Simulation summary

diamond-cubic Ge (Fd-3m), (001) surface, 10.1 Å film, hydrogen-capped
functional: HSE
ionization energy: 5.1 eV

hexagonal lithium phosphide (P6_3/mmc, #194), (11-20) facet, slab thickness = 4.2 Å
functional: r²SCAN
ionization energy: 3.2 eV

Al3As2Sb (P3m1, #156), (11-20) facet, slab thickness = 8.3 Å
functional: HSE
ionization energy: 5.6 eV

CsCrS2 (R-3m), (11-20) surface, 7.3 Å film
functional: DFT-LDA
ionization energy: 2.6 eV

In2GaAs3 (I-4m2, #119), (100) facet, slab thickness = 4.2 Å
functional: PW91
ionization energy: 5.1 eV

WMoS2O2, 2D form
functional: GGA-PBEsol
ionization energy: 5.6 eV

monoclinic germanium arsenide, 2D form, 1 layer thick
functional: HSE06@PBE
ionization energy: 5.5 eV

hexagonal zinc sulfide, (10-10) facet, slab thickness = 9.8 Å
functional: r²SCAN
ionization energy: 6.2 eV
experiment: ZnS (phase not stated): ionisation energy 7.5 eV (photothreshold)

cobalt tantalate (P4_2/mnm, #136), (001) facet, slab thickness = 4.5 Å
functional: r²SCAN
ionization energy: 8.1 eV

gallium phosphide, (110) facet, slab thickness = 7.7 Å
functional: HSE06@PBE
ionization energy: 5.8 eV
experiment: ionisation energy 6.01 eV ((110) face)

Ba2LaNbO6 (C2/m, #12), (010) facet, slab thickness = 12.3 Å
functional: GGA-PBE
ionization energy: 5.0 eV

SnSiO4 (Pmn2_1, #31), (100) facet, slab thickness = 7.4 Å
functional: GGA-PBEsol
ionization energy: 6.5 eV

In2TeSe (R3m, #160), 2D form, 2-layer slab
functional: r2SCAN+D3(BJ)
remark: doubtful
ionization energy: 5.3 eV

monoclinic sodium hydroxide (P2_1/m, #11), (010) facet, slab thickness = 15.2 Å
functional: r2SCAN+D3(BJ)
ionization energy: 4.1 eV

Ga2AlP3 (Imm2), (010) surface, 11.7 Å film
functional: MS2
ionization energy: 5.8 eV

WAsBr, sheet, under +2% of biaxial strain in its plane
functional: LAK
remark: doubtful
ionization energy: 6.1 eV

ZnTe (F-43m), (110) surface, 12.9 Å film
functional: RPBE
ionization energy: 5.0 eV
experiment: ionisation energy 5.76 eV ((110) face)

Cd2HgS2Se (P3m1, #156), (11-20) facet, slab thickness = 6.4 Å
functional: BLYP
ionization energy: 5.3 eV

cadmoselite (cadmium selenide), (10-10) facet, slab thickness = 15.2 Å
functional: PBE+D3(BJ)
ionization energy: 5.7 eV
experiment: CdSe (P63mc): ionisation energy 6.6 eV (photoemission threshold)

InGaO3 (R-3, #148), (0001) facet, slab thickness = 14.1 Å
functional: GGA-PBE
ionization energy: 6.1 eV

Al3PAs2 (P3m1, #156), (11-20) facet, slab thickness = 8.0 Å
functional: GGA-PBE
ionization energy: 5.5 eV

zinc-blende GaAs (F-43m), (110) surface, 16.3 Å film
functional: GGA-PBEsol
ionization energy: 4.9 eV
experiment: ionisation energy 5.5 eV (zinc blende, single crystal, (110) face, cleaved in UHV)

InAlN2 (I-42d, #122), (110) facet, slab thickness = 10.0 Å
functional: GGA-PBEsol
ionization energy: 5.4 eV

InGaAl2N4 (I-4, #82), (100) facet, slab thickness = 11.5 Å
functional: HSE06@PBE
ionization energy: 5.5 eV